First-principles data

At the DFT-PBEsol level, the (001) facet of stishovite (SiO2) (slab thickness = 12.1 Å) shows an ionization energy of 6.63 eV. Measurements on SiO2 (amorphous) find an ionisation energy of 9.4 eV.

According to DFT-PBE, a (110)-oriented alpha-CsCl surface (slab thickness = 23.0 Å) has an ionization energy of 5.06 eV. As measured, CsCl (Pm-3m) has an ionisation energy of 7.71 eV (photoelectric threshold).

At the HSE06@PBE level, a (100)-oriented ordered Ga0.5Al0.5As surface [Pmn2_1, No. 31] (slab thickness = 12.2 Å) shows an ionization energy of 5.52 eV.

At the DFT-PBEsol level, the (110) surface of SrCaOsH6 [F-43m] (5.2 Å film) shows an ionization energy of 3.90 eV.

According to optB88-vdW, a 2D form of MoSTe [P-3m1, No. 164] (5L) (remark: doubtful) has an ionization energy of 3.75 eV.

According to DFT-PBE, a (11-20)-oriented ordered CdS0.5Se0.5 surface [P3m1, No. 156] (slab thickness = 6.4 Å) has an ionization energy of 5.94 eV.

According to DFT-PBE, a (11-20)-oriented ordered Mg0.5Zn0.5O surface [R-3m, No. 166] (slab thickness = 6.0 Å) has an ionization energy of 4.62 eV.

According to DFT-PBEsol, the (11-20) surface of InGa2Al2Sb5 [R3m] (4.4 Å film) has an ionization energy of 4.96 eV.

According to DFT-PBE, a (010)-oriented ordered Hf0.5Zr0.5O2 surface [Pc, No. 7] (slab thickness = 15.1 Å) has an ionization energy of 7.04 eV.

At the DFT-PBEsol level, the (11-20) facet of indium nitride (InN) (slab thickness = 7.2 Å) shows an ionization energy of 5.42 eV.

According to DFT (LDA), a sheet of orthorhombic GeS [Pnma] (2 layers) has an ionization energy of 4.80 eV. In the lab, GeS (orthorhombic (GeS-type, Pnma)) shows an ionisation energy of 5.7 eV (photoemission).

According to hybrid DFT (HSE06), a sheet of 3R-MoSSe [R3m] (2 layers) (remark: doubtful) has an ionization energy of 6.18 eV.

According to HSE06@PBE, the (11-20) facet of gallium aluminum phosphide (Ga2AlP3) [P3m1, No. 156] (slab thickness = 7.7 Å) has an ionization energy of 5.94 eV.

According to DFT-PBE, the (11-20) facet of indium gallium aluminum antimonide (InGaAlSb3) [P3m1, No. 156] (slab thickness = 8.9 Å) has an ionization energy of 4.65 eV.

At the PBE+D3(BJ) level, a 2D form of B4N3P [R-3m, No. 166] (5L) (remark: doubtful) shows an ionization energy of 5.76 eV.

At the DFT-PBE level, the (010) facet of lautite (CuAsS) (slab thickness = 3.8 Å) shows an ionization energy of 5.04 eV.

At the DFT-PBE level, a 2D form of SnZrSSe3 [Cm, No. 8] (2L) (remark: doubtful) shows an ionization energy of 5.94 eV.

At the DFT-PBEsol level, a sheet of HfZrO3Te (remark: doubtful) shows an ionization energy of 5.19 eV.

According to DFT-PBEsol, the (010) surface of In4AlAs5 [Cm] (8.6 Å film) has an ionization energy of 5.04 eV.

At the PBE+D3(BJ) level, a 2D form of berndtite (SnS2) [P-3m1, No. 164] (2L) shows an ionization energy of 6.73 eV. As measured, SnS2 (P-3m1) has an ionisation energy of 6.44 eV (single crystal, 300 K, slight surface contamination, possible band bending, XPS).

At the DFT-PBEsol level, a (11-20)-oriented ordered Ga0.5Al0.5N surface [P3m1, No. 156] (slab thickness = 7.9 Å) shows an ionization energy of 5.75 eV.

According to DFT-PBE, a (100)-oriented ordered Sn0.5Ge0.5O2 surface [P-42_1m, No. 113] (slab thickness = 4.6 Å) has an ionization energy of 8.22 eV.

At the DFT (r2SCAN) level, a sheet of GeBiSbTe4 [R3m] (1 layer) (remark: doubtful) shows an ionization energy of 5.33 eV.

According to DFT (r2SCAN), Sn substituting for Sb (site 2 of 2) in a sheet of BiSb3O4Br4 (1 in 6) (remark: doubtful) has an ionization energy of 6.24 eV.

According to DFT (r2SCAN), a thin (110)-oriented layer of copper zinc oxide (CuZnO2) (film thickness ca. 8 Å, Miller indices {110} in the underlying tetragonal lattice, Mg substitution at the outermost Cu positions) has an ionization energy of 4.86 eV.

According to rev-vdW-DF2, a 2D form of ordered SnSe0.25S0.75 [Pm, No. 6] (2L) (remark: doubtful) has an ionization energy of 4.36 eV.

At the SCAN level, a 2D form of BiSb3Se3Te3 [Cm, No. 8] (2L) shows an ionization energy of 5.16 eV.

At the HSE06@PBE level, a (100)-oriented In3P2As surface [I-4m2, No. 119] (slab thickness = 4.3 Å) shows an ionization energy of 5.62 eV.

According to r2SCAN+SOC, the (100) facet of magnesium zinc mercury oxide (Mg3Zn2HgO6) [C2, No. 5] (slab thickness = 9.8 Å) has an ionization energy of 6.10 eV.

At the DFT-PBEsol level, a thin (11-20)-oriented layer of ordered Sc0.5In0.5N (thickness ~7 Å, Ga replacing the outermost Sc atoms) shows an ionization energy of 5.74 eV.

According to DFT-PBE, the (010) surface of KY2AgO4 [C2/m] (6.8 Å film) has an ionization energy of 4.01 eV.

At the DFT-PBE level, the (111) surface of Cu2O [Pn-3m] (10.0 Å film) shows an ionization energy of 4.83 eV. As measured, it has an ionisation energy of 5.78 eV ((111) face, 90 K, 6 eV laser photoemission).